BaZn2Si2 (I4/mmm): theory against experiment

Lattice constant c: lab: 10.2 Å | calculated: r2SCAN meta-GGA 10.11 Å; DFT (PBEsol) 9.995 Å
Lattice constant a: lab: 4.5 Å | calculated: DFT (PBEsol) 4.441 Å; r2SCAN meta-GGA 4.495 Å